Simulation summary

HfH2S (space group P-3m1, no. 164) was studied in r²SCAN+rVV10, where its net magnetic moment μ equals 0.00 μB per atom.
alpha-quartz BeF2 (space group P3_121, no. 152) was studied in Slack's formula on r²SCAN+U's elastic constants, where its lattice thermal conductivity at 300 K from the Slack model equals 9.6 W m-1 K-1.
LaBi2O4I (space group P4/mmm) (temperature: 300, mass of: I, mass: 35.5) was studied in Boltzmann equation in r²SCAN+rVV10, with I's mass set to 35.5, where its wave-like tunneling fraction of the lattice thermal conductivity at 300 K from the Boltzmann transport equation in r2SCAN with the mass of one element altered equals 3.38 %, its r2SCAN BTE 4ph share of heat-carrying phonon scattering at T = 300 K with mass substitution on one element equals 8.0 %, its Λ50 at 300 K (phonon BTE, r2SCAN, mass of one element changed) equals 21.2 nm, its BTE-calculated LTC along the a axis at 300 K using r2SCAN with one element assigned a different mass equals 8.75 W m-1 K-1, its b-direction κph at 300 K from the Peierls–Boltzmann equation at the r²SCAN level, with one element assigned a different atomic mass equals 8.75 W m-1 K-1 and its κL along c at 300 K (r2SCAN BTE, mass of one atomic species changed) equals 1.46 W m-1 K-1.
Within r2SCAN, CaRhBi2 (space group P4/nmm) is found to have a shear elastic modulus of 25 GPa and an elastic modulus (E) of 64 GPa.
TiSc2O5 (space group Cmc2_1, no. 36) was studied in a learned potential, at 300 K with vibrations, on a structure that the potential relaxed and DFT didn't, where its vibrationally corrected equilibrium volume at 300 K (machine learning interatomic potential) equals 12.49 Å^3/atom.
Within r2SCAN, PdCuRbSe5 (space group P2_1/m, no. 11) is found to have a net magnetic moment μ of 0.00 μB per atom.
Within r2SCAN, a (10-13)-oriented MoHfC2 surface (space group P6_3/mmc, no. 194) is found to have a vacuum work function of 3.57 eV.
Within r²SCAN+rVV10, Bi4SnTe7 (space group P-3m1) is found to have a highest principal lattice thermal conductivity (LTC) at 300 K from an r2SCAN phonon BTE calculation of 1.66 W m-1 K-1.
Rh4Sm3As4 (space group Immm, no. 71) was studied in r2SCAN, where its density equals 9.16 g/cm3, its E_hull (compound itself excluded from the hull) equals 26 meV per atom and its electronic density of states at the Fermi level N(EF) equals 0.33 per eV per atom.
Within r2SCAN, a (01-15)-oriented Cd10Au4As surface (space group R-3m, no. 166) is found to have a specific surface energy of 0.57 J/m².
a (123)-oriented SnHgCuAgTe4 surface (space group I-4, no. 82) was studied in r2SCAN, where its specific surface energy equals 0.33 J/m².
Mn2BaP2 (space group I4/mmm, no. 139) was studied in r2SCAN, where its maximum on-site magnetic moment equals 3.70 μ_B and its saturation magnetisation μ_0M_s equals 0.00 T. In experiments on it, the ordered moment is 4.2 μB (ThCr2Si2-type tetragonal, powder, for Mn, neutron diffraction).